Computed values

With optB88-vdW, we obtain for BiSbSeTe2 in C2/m (-3% biaxial strain in the (100) plane) (remark: doubtful: the gap is so narrow that the bands may be crossed or inverted) a calculated minimum direct band gap of 0.117 eV.
As measured, unstrained MgBr2 (P-3m1) has a band gap of 8.2 eV. With r2SCAN meta-GGA, we obtain for CdI2-type MgBr2 (+1% biaxial strain in the (0001) plane, other dimensions held) a calculated minimum direct band gap of 4.973 eV.
With PBE+D3(BJ), we obtain for AlGaIn2S6 in P-6m2 a calculated minimum direct band gap of 0.252 eV.
Calculations on GaAl5N6 in P3m1 (on the lattice of InAl5N6) with HSE06 hybrid DFT yield a calculated minimum direct band gap of 4.322 eV.
Measurements on HgAg2I4 (I-4) find a band gap of 2.45 eV (nanostructure, diffuse reflectance). Calculations on tetragonal HgAg2I4 with PBE+D3(BJ) yield a calculated minimum direct band gap of 1.238 eV.
With PW91, we obtain for YLaO3 in P3m1 a calculated minimum direct band gap of 4.436 eV.
Calculations on SrAl2TiO6 in R32 with DFT (PBE) yield a calculated minimum direct band gap of 1.952 eV.
Measurements on NbLiO3 (R3c) find a smallest direct gap of 4.12 eV (optical absorption). Calculations on ferroelectric NbLiO3 with DFT (PBEsol) yield a calculated minimum direct band gap of 3.526 eV.
Calculations on SnGeO4 in Pmn21 with PBE0@PBE yield a calculated minimum direct band gap of 3.514 eV.
With HSE06@PBE, we obtain for In2GaAlO6 in P-6m2 (+1.5% uniaxial strain along [0001]) a calculated minimum direct band gap of 3.699 eV.
Calculations on SnSi5 in P21/m (+1% biaxial strain in the (001) plane) with HSE03 yield a calculated minimum direct band gap of 0.738 eV.
Calculations on SnSi4C5 in R3m with r2SCAN meta-GGA yield a calculated minimum direct band gap of 3.010 eV.
When BN (hexagonal (layered), P63/mmc) is measured, the smallest direct gap is 6.42 eV (film, 300 K, photocurrent excitation spectroscopy). Calculations on wurtzite BN (-3% biaxial strain in the (0001) plane) with non-SCC DFTB (tight binding) yield a calculated minimum direct band gap of 8.198 eV.
With HSE06@PBE, we obtain for CaLiN in Pnma (+2% biaxial strain in the (001) plane) a calculated minimum direct band gap of 2.487 eV.
Calculations on omeiite (OsAs2) in Pnnm with B3LYP yield a calculated minimum direct band gap of 1.959 eV.
Calculations on Sr2ZrTiO6 in Pmm2 with GLLB-SC yield a calculated minimum direct band gap of 4.923 eV.